Calculated properties

At the rev-vdW-DF2 level, Hf3Nb3Pt2 (space group Pmm2) (-4.5% uniaxial strain along [010], other dimensions held) shows a calculated band gap of 0.0 eV. At the PET-OMat-S (machine-learned potential) level, AgPt6Zr (space group P4/mmm) (+2.4% biaxial strain in the (001) plane) shows an energy relative to the unstrained cell of 10.83 meV/atom and a mean in-plane stress, positive in tension of 4.044 GPa. According to HSE, Ge2PdPt (space group Pmn2_1) (+0.75% biaxial strain in the (001) plane) has a density of states within about 0.2 eV of the Fermi level of 0.232 states/eV per atom, an energy relative to the unstrained cell of 1.275 meV/atom and a mean in-plane stress, positive in tension of 1.597 GPa. According to r²SCAN, Ag4Co3Cu5 (space group P3m1) has a density of states within about 0.4 eV of the Fermi level of 0.477 states/eV per atom, a spin polarisation near the Fermi level of -42.67 % and a largest spin moment on one atom of 2.041 μB. According to PET-OMAD-S (machine-learned potential), Mg4S7Sn3 (space group Imm2) has a lowest optical phonon at the zone centre (negative if imaginary) of 44.10 cm⁻¹. At the r²SCAN level, CoNiRu6 (space group Cmmm) shows a density of states within about 0.2 eV of the Fermi level of 1.043 states/eV per atom, a spin polarisation near the Fermi level of -26.12 % and a largest spin moment on one atom of 2.133 μB. At the r²SCAN level, δ-tungsten mononitride (+4.5% uniaxial strain along [0001]) shows a volume of 10 Å³ per atom. Measurements on unstrained WN (P-6m2) find a volume of 10.23 Å³/atom (diffraction). At the r²SCAN level, PbLa2Nb2O9 (space group I4/mmm) shows a hole mass (harmonic mean over directions) of 0.982 m_e.